Computed values

ZrNiSi₄ [R3̄m] / PBE / volume 15.9 Å^3/atom
InBi [Pmmn], ε_biax = -2% in the (001) plane / r2SCAN+D4 / DOS at the Fermi level 0.403 states/eV per atom
SnGeO₃ [C2/c] / PBEsol / electron effective mass m* 0.38 m_0
tetragonal BaTiO₃, ε_biax = -1.5% in the (100) plane / PBEsol / volume 12.4 Å^3/atom; vs experiment: unstrained BaTiO3 (P4mm): volume 12.86 Å³/atom (diffraction)
LaYAl₂O₆ [I4̄2m] / AM05 (remark: doubtful: it includes the strain energy of another functional's geometry) / E_form -3.25 eV per atom
HgSiN2 [P3m1], +1.2% biaxial strain in the (11-20) plane / PBE / volume 12.8 Å^3/atom
Al2PAs [P3m1], +1.2% biaxial strain in the (0001) plane / PBEsol+D3(BJ) / E_strain 3.380 meV/atom / ⟨σ∥⟩ (tension positive) 2.107 GPa
α-BiB₃O₆, ε_biax = +2.25% in the (100) plane / GW (G0W0 from PBE) / calculated band gap Eg 5.82 eV; vs experiment: unstrained BiB3O6 (C2): band gap 4.55 eV (single crystal)
CuAu-ordered AgInSe₂ [P4̄m2] / r2SCAN / volume 28.0 Å^3/atom; vs experiment: AgInSe2 (I-42d): volume 27.27 Å³/atom (diffraction)
LaGaO3 [Pm-3m] / PBE / isotropic aggregate VP 6.617 km/s / shear sound speed (polycrystalline) 3.765 km/s / Debye temperature from elastic constants 544.9 K
CoNiO₃ [R3̄], ε_biax = -1.5% in the (0001) plane / PBEsol / mean density of states in a window of roughly ±0.2 eV centred on EF 0.435 states/eV per atom / degree of spin polarisation around EF 79.35 % / largest atomic spin magnetic moment 0.743 μ_B / E_strain 5.232 meV/atom / ⟨σ∥⟩ (tension positive) -6.273 GPa
FePtB₂ [Amm2] / PBEsol / volume 9.2 Å^3/atom